DFT results

1. Bi2TiScO6 (Amm2): MACE-MPA-0 (machine-learned potential) (remark: doubtful: it relaxed to a cell whose proportions differ from the given one's by over 8%) volume 14.8 Å³ per atom
2. Sb2Te3 (R-3m, #166): PET-OMat-S+D3(BJ) (machine-learned potential) shear modulus (VRH average) 15.22 GPa, Young's modulus E in the Hill approximation 38.05 GPa, c11 54.83 GPa, c12 12.39 GPa, c13 19.81 GPa, c33 26.09 GPa; vs expt.: shear modulus = 18 GPa (polycrystal, 300 K, resonant ultrasound), Young's modulus = 45 GPa (polycrystal, 300 K, resonant ultrasound)